We ran r2SCAN, for the best-conducting or the mean polarisation on MoSi (space group P4/nmm, #129) (remark: above a zero of ε1 at 0.91 eV that is too damped to count) and found that its energy of the lowest plasmon for the best-conducting or the mean polarisation is 22.69 eV.

When monoclinic lithium metatitanate is calculated with an optimally tuned hybrid (PBE-based), the computed excess of the least direct gap over the band gap, by the optimally tuned hybrid is 0.21 eV, the tuned share of exact exchange at short range is 25.5 % and the spread of the Wannier function that it's tuned on is 1.03 Å².

When Ruddlesden–Popper K2SrTa2O7 is calculated with a calculation of effective masses (r2SCAN on HSE06's structure, without spin-orbit coupling), the mean hole mass is 3.90 mₑ, the density-of-states mass of the electrons is 1.14 mₑ, the electron mass in the lightest direction is 0.31 mₑ, the electrons' distance to the next band at their edge is 0.11 eV, the density-of-states mass of the holes is 6.98 mₑ and the hole mass in the lightest direction is 2.68 mₑ.

We ran HSE06 on ScOI (scandium oxyiodide) (space group P21/c, #14) and found that its computed band gap is 3.18 eV.

We ran HSE06 on CuAl3As2Se2 (space group P-4m2) and found that its computed band gap is 2.03 eV.

We ran r2SCAN on La4AuSbO4 (space group P4/mmm, #123) and found that its density is 7.05 g/cm³, its cohesive energy is 6.18 eV/atom and its states at Fermi level is 0.31 per eV per atom.

When PdRhO2 (space group R-3m) is calculated with PBEsol, the phonon-limited resistivity at 300 K along the best direction is 7.00 μΩ cm, the ratio of the highest to the lowest resistivity by direction is 114.29, the phonon-limited resistivity at 77 K by Ziman's formula is 1.91 μΩ cm, the rise of the phonon-limited resistivity with temperature at 300 K is 0.36 % per K, the Drude lifetime of the electrons at 300 K is 43.0 fs and the plasma energy in PBEsol is 3.30 eV.

When B2 NaCl (space group Pm-3m) is calculated with r2SCAN, the volume is 20.8 Å³ per atom. When NaCl (Fm-3m) is measured, the volume is 22.19 Å³/atom (diffraction).

When KLi2F3 (space group P-62m) is calculated with r2SCAN+rVV10 (remark: without LO-TO splitting), the highest zone-center phonon is 635 cm⁻¹.

We ran r2SCAN, for the best-conducting or the mean polarisation on B2 LuPd and found that its energy of the lowest plasmon for the best-conducting or the mean polarisation is 11.20 eV.

When Sr2OsH6 (space group Fm-3m, #225) is calculated with HSE06, the computed band gap is 3.70 eV.

When KVOBr2 (space group P4/mmm, #123) is calculated with r2SCAN+rVV10, the density is 4.12 g/cm³, the energy above competing phases is 204 meV/atom, the cohesive energy is 4.14 eV/atom and the states at Fermi level is 0.32 per eV per atom.